compound & symmetry & system & observed & method & remark & result \\
\hline
HgS & R3m & - & HgS (P3121): highest zone-centre phonon 342 cm⁻¹ (Raman and infrared spectroscopy) & PET-MAD-S 1.6 (machine-learned potential) & without LO-TO splitting & top zone-centre optical mode 264 1/cm \\
LaPtSn & P$\bar{6}$m2, no. 187 & -1.2% isotropic strain within the (11$\bar{2}$0) plane & - & rMS-RPBEl & - & D(E) averaged from about 0.2 eV below to about 0.2 eV above E$_F$ 0.494 states/eV per atom; average Fermi velocity 4.515 10⁵ m/s; strain energy 1.733 meV per atom; average in-plane normal stress (+ tensile, − compressive) -0.947 GPa \\